Calculations on Cd3 Mg1 Se4 in R3m with BEEF-vdW yield an electron effective mass of 0.09 electron masses.
With SevenNet-0 (machine-learned potential), we obtain for Ag3 Cu4 Ni1 in P2/m (remark: without LO-TO splitting) a highest zone-center phonon of 238 cm⁻¹.
Calculations on Co6 Fe1 Sb1 in P4/mmm with PET-OMat-S (machine-learned potential) yield a volume of 11.9 Å³ per atom.
With HSE06 hybrid DFT, we obtain for Al7 Cd1 in Fm-3m a calculated band gap of 0.00 eV.
Calculations on HfSc2Pt2Ag3 in Amm2 (at 5 GPa) with r2SCAN+SOC yield a density of states within about 0.2 eV of the Fermi level of 0.514 states/eV per atom.
With MS-B86bl, we obtain for As3 Pb1 Pd4 Sr2 in P-4m2 (-0.75% equibiaxial strain in (110)) a density of states within about 0.2 eV of the Fermi level of 0.530 states/eV per atom and a mean in-plane stress, positive in tension of -0.851 GPa.
Calculations on B2 S4 Sr1 in Cccm with PET-MAD-S 1.6 (machine-learned potential) yield a volume of 19.6 Å³ per atom. Measurements on B2 S4 Sr1 (R-3) find a volume of 21.93 Å³/atom (diffraction).
With r2SCAN meta-GGA, we obtain for Co1 Nb4 Ni1 W2 in R-3m (+2% equibiaxial strain in (0001)) a density of states within about 0.2 eV of the Fermi level of 0.808 states/eV per atom, a spin polarisation near the Fermi level of 2.96 %, a largest spin moment on one atom of 1.678 μB, an energy relative to the unstrained cell of 10.32 meV/atom and a mean in-plane stress, positive in tension of 5.654 GPa.
Calculations on Rh1 V5 Zn2 in P-4m2 with DFT (PBEsol) yield a density of states within about 0.2 eV of the Fermi level of 1.251 states/eV per atom.
Calculations on BaAu2HfSe4 in I222 (on the lattice of BaAg2HfSe4) with HSE06 hybrid DFT yield a calculated smallest direct gap of 1.771 eV.
Calculations on Nb4Ag3 in P6/mmm with PET-MAD-S 1.6 (machine-learned potential) yield a lowest optical phonon at the zone centre (negative if imaginary) of 38.15 cm⁻¹.
Calculations on SiNi3Ge2 in P3m1 with DFT (PBEsol) yield a density of states within about 0.4 eV of the Fermi level of 0.442 states/eV per atom.